crystal & space group & case & theory & remark & computed E$_{g}$ [eV] & experiment \\
\hline
ordered Hf$_{0.5}$Zr$_{0.5}$N(001) surface & I4$_{1}$/amd & slab thickness = 6.8 Å & rev-vdW-DF2 & - & 0.00 & - \\
In3GaS4 & Pm & - & HSE06+D3(BJ)-ATM & - & 1.65 & - \\
WMoO6 & Amm2 & - & PBE0@PBE & - & 2.44 & - \\
half-Heusler MgCuSn & - & - & PBE & - & 0.00 & - \\
Ba$_{2}$HfPbO$_{6}$ & P4/mmm & - & PBE & - & 1.59 & - \\
ordered Ge$_{0.5}$Si$_{0.5}$O$_{2}$(010) surface & Cmmm & slab thickness = 12.4 Å & PBEsol+D3(BJ) & - & 1.94 & - \\
ZrTiNbN$_{3}$(11$\bar{2}$0) surface & P3m1 & slab thickness = 6.2 Å & r2SCAN & - & 0.00 & - \\
TiAl3-type VPd$_{3}$(100) surface & - & slab thickness = 5.7 Å & PBEsol & - & 0.00 & - \\
w-BAs & - & - & HSE06@PBE & - & 1.76 & BAs (zincblende, F-43m): band gap 1.82 eV \\
monoclinic KO$_{3}$Cl(010) surface & - & slab thickness = 5.6 Å & PBE0@PBE & - & 7.68 & bulk KO3Cl (P21/m): band gap 8.0 eV (reflection and photoemission yield spectra) \\
YSc$_{2}$In$_{2}$N$_{5}$(100) surface & C2/m & slab thickness = 9.4 Å & HSEsol & - & 0.00 & - \\
Zn2STe & R3m & (11-20) surface, 8.1 Å film & HSE06@PBE & - & 2.75 & bulk ZnS0.5Te0.5 (alloy): band gap 2.36 eV \\
ordered WTe$_{0.25}$Se$_{1.75}$ & - & isolated sheet & LDA & - & 0.00 & - \\
beta-PtI$_{2}$ & - & - & HSE06@PBE & - & 1.84 & - \\
ZrGeSi(110) surface & F222 & slab thickness = 8.9 Å & PBEsol & - & 0.00 & - \\
KBiS$_{2}$ & - & thin (11$\bar{2}$0)-oriented layer, around 10 angstroms thick, outermost potassium swapped out for rubidium & HSE06@PBE & - & 1.87 & - \\
Nb(111) surface & - & slab thickness = 7.5 Å & rev-vdW-DF2 & - & 0.00 & bulk Nb (Im-3m): band gap 0 eV (a metal, no gap) \\
NiZrP$_{2}$(100) surface & P4/nmm & slab thickness = 3.6 Å & PBE & - & 0.00 & - \\
VMoWNbO8 & Pmmm & - & PBE & doubtful & 0.00 & - \\
HfC & Immm & - & LDA & - & 0.00 & - \\
Cd$_{3}$S$_{2}$Se(010) surface & Imm2 & slab thickness = 12.6 Å & HSE06 & - & 2.23 & - \\
La$_{3}$YZr$_{4}$O$_{14}$ & R$\bar{3}$m & - & r2SCAN & - & 4.23 & - \\
ordered In$_{0.8}$Ga$_{0.2}$As(100) surface & Imm2 & slab thickness = 8.6 Å & PBE & - & 0.83 & In0.8Ga0.2As (alloy, F-43m): band gap 0.51 eV (film, 300 K, direct; epitaxial single crystal on (100) GaAs, n = 1e17-1e18 cm-3, electroreflectance) \\
LaAu & - & thin (110)-oriented layer, around 10 angstroms thick, outermost lanthanum swapped out for yttrium & PBEsol+SOC & - & 0.00 & - \\